First-principles data

Crystal  Symmetry  Case  Theory  Volume [Å³ per atom]  measured
monoclinic zirconium triselenide  P2$_1$/m  uniaxially strained by -0.75% along [100]  rev-vdW-DF2  23.7  unstrained ZrSe3 (P21/m): volume = 23.74 Å³/atom (diffraction)
orthorhombic NiVAs$_2$  Pmn2$_1$  uniaxially strained by +1.6% along [100]  DFT-PBEsol  14.4  -